First-principles data

CdAlON [Pmc21] was studied in HSE, where its calculated energy band gap equals 1.9 eV. Zn2SiO4 [Pnma] was studied in HSE, where its calculated energy band gap equals 4.7 eV. Experimentally, Zn2SiO4 (willemite, R-3) has a band gap of 5.4 eV. Within r2SCANh, the calcium cadmium oxide CaCd<sub>3</sub>O<sub>4</sub> [Cmmm] is found to have a calculated energy band gap of 1.5 eV. Zr<sub>2</sub>Cu<sub>2</sub>Zn<sub>15</sub> intermetallic [R-3m] was studied in r²SCAN, where its calculated energy band gap equals 0.0 eV. AsCsTe<sub>2</sub> [P2<sub>1</sub>/c] was studied in DD-r2SCANH with spin-orbit coupling, where its calculated energy band gap equals 1.1 eV. Within r2SCANh, rock-salt NY is found to have a calculated energy band gap of 1.1 eV. Measurements on it find a band gap of 1.5 eV. chalcopyrite GaAs<sub>0.5</sub>P<sub>0.5</sub> was studied in HSE, where its calculated energy band gap equals 2.0 eV. As measured, GaAs0.5P0.5 (alloy, F-43m) has a band gap of 2.0 eV (300 K). Within TASK, the barium calcium phosphide BaCa<sub>2</sub>P<sub>2</sub> [P-3m1] is found to have a calculated energy band gap of 2.7 eV. Within TASK, HgBeS2 [I-42d] is found to have a calculated energy band gap of 2.5 eV. O<sub>5</sub>Pb<sub>2</sub>Te [C2/c] was studied in DD-r2SCANH with spin-orbit coupling, where its calculated energy band gap equals 3.8 eV. CdI2-type HfSe<sub>2</sub> was studied in HSE, where its calculated energy band gap equals 1.2 eV. In experiments on HfSe2 (P-3m1), the band gap is 1.13 eV (1T octahedral layered). Within GGA-PBEsol, Cr2GaC MAX phase [P63/mmc] is found to have a calculated energy band gap of 0.0 eV. Experiment gives Cr2GaC (P63/mmc) a band gap of 0 eV (Cr2AlC type, a metal, no gap). Within r2SCAN+rVV10, the indium selenide In<sub>5</sub>Se<sub>8</sub> [P-42m] is found to have a calculated energy band gap of 0.0 eV. ordered Mg<sub>0.8</sub>Zn<sub>0.2</sub>Se [P2<sub>1</sub>] was studied in HSE, where its calculated energy band gap equals 3.5 eV. Within HSE, Er4Si3 [I-43d] (remark: 4f levels left out) is found to have a calculated energy band gap of 0.0 eV. Within HSE06+D3, the aluminum sulfide Al<sub>2</sub>S<sub>3</sub> [R-3m] is found to have a calculated energy band gap of 1.8 eV. As measured, Al2S3 (wurtzite) has a band gap of 4.1 eV (298 K). Within r2SCANh, ordered K<sub>0.8</sub>Na<sub>0.2</sub>TaO<sub>3</sub> [Pmm2] is found to have a calculated energy band gap of 3.5 eV. the neodymium iron oxide Nd<sub>3</sub>FeO<sub>6</sub> [Cmc2<sub>1</sub>] was studied in r²SCAN (remark: 4f levels left out), where its calculated energy band gap equals 2.6 eV. MnO2 [I4/m] was studied in r2SCAN+U, where its calculated energy band gap equals 1.9 eV. Measurements on MnO2 (I4/m) find a band gap of 1.3 eV (α). CLaO [C2/m] was studied in HSE, where its calculated energy band gap equals 4.3 eV. cristobalite-type BPO4 [I-4] was studied in HSE, where its calculated energy band gap equals 9.6 eV. Within HSE, the zinc indium telluride Zn<sub>3</sub>In<sub>2</sub>Te<sub>6</sub> [C2] is found to have a calculated energy band gap of 1.8 eV. ordered Mg<sub>0.5</sub>Cd<sub>0.5</sub>Te [P-4m2] was studied in DD-r2SCANH with spin-orbit coupling, where its calculated energy band gap equals 2.6 eV. π-BGdO<sub>3</sub> [C2/c] was studied in HSE, where its calculated energy band gap equals 7.0 eV. Within HSE, ordered ZnSe<sub>0.25</sub>S<sub>0.75</sub> [R3m] is found to have a calculated energy band gap of 2.8 eV. Ba4Nb2WO12 [R-3m] was studied in r2SCANh, where its calculated energy band gap equals 4.0 eV. HfSSe<sub>2</sub> [P2<sub>1</sub>/m] was studied in HSE, where its calculated energy band gap equals 1.3 eV. Cu<sub>2</sub>SeSnTe<sub>3</sub>Zn [Cm] was studied in HSE, where its calculated energy band gap equals 0.4 eV. the niobium oxide Nb<sub>2</sub>O<sub>3</sub> [C2/c] was studied in r2SCANh, where its calculated energy band gap equals 0.0 eV. Within r²SCAN, Li11TiBi5 [Cm] is found to have a calculated energy band gap of 0.2 eV. hexagonal BaTiO3 [P63/mmc] was studied in r2SCANh, where its calculated energy band gap equals 3.1 eV. Experiment gives BaTiO3 (P4mm) a band gap of 3.55 eV (polycrystal, optical band gap). SrZrP2 [R-3m] was studied in HSEsol, where its calculated energy band gap equals 0.0 eV.